First-principles data

1. SmSbTe [I4/mmm]: DFT-r2SCAN (remark: 4f moments left out) net magnetic moment 0.0 μB per atom
2. Rh6Si2B [P-62m]: DFT-r2SCAN volume 12 Å³ per atom
3. ThIr2P2 [P4/nmm]: DFT-r2SCAN (remark: the magnetic order is undecided) net magnetic moment 0.0 μB per atom
4. MoPdP8 [P-31c]: DFT-r2SCAN density 4.83 g/cm³, energy above competing phases 34 meV/atom, cohesive energy 3.99 eV/atom, states at Fermi level 0.08 per eV per atom
5. AgAu4I5 [P-421m]: r2SCAN+rVV10 volume 32 Å³ per atom
6. Li2MnSe2Cl [P-3m1]: DFT-r2SCAN volume 18 Å³ per atom
7. Mn2FeBr3Cl3 [Pmn21]: a study of an altermagnet's splitting in HSE06 (with r2SCAN+U's k-mesh correction) (remark: from a coarse k-mesh) mean altermagnetic splitting in HSE06 0.062 eV
8. Ni3Al2 [R-3m]: DFT-r2SCAN bulk modulus 185 GPa
9. ScNi4Sn [F-43m]: DFT-r2SCAN density 8.28 g/cm³, energy above competing phases -19 meV/atom, cohesive energy 4.70 eV/atom, states at Fermi level 0.72 per eV per atom
10. In2HfI6 [P21/c]: DFT (LDA) net magnetic moment 0.0 μB per atom
11. K2FeBeH6 [P-3m1], nonmagnetic calculation: DFT-r2SCAN calculated band gap 2.3 eV
12. Mg2ReH6 [Fm-3m]: DFT-r2SCAN largest atomic moment 0.33 μB, magnetisation 0.15 T, size of the spin polarisation at Fermi level 100 %, lead of parallel spins over the best other order 35 meV per magnetic atom
13. InGaSe3 [Cc]: GW (G0W0@r2SCAN) calculated band gap 2.0 eV
14. ZrTiAl [P63/mmc]: DFT-r2SCAN volume 19 Å³ per atom
15. ZrCo2 [R-3m]: DFT-r2SCAN formation energy -0.2 eV per atom [experiment: ZrCo2 (Fd-3m): formation enthalpy = -107 kJ/mol, or -0.371 eV/atom (298 K, direct synthesis calorimetry)]
16. MgAu2Cl4 [C2/m]: r2SCAN+rVV10 density 5.86 g/cm³, energy above competing phases 55 meV/atom, cohesive energy 3.18 eV/atom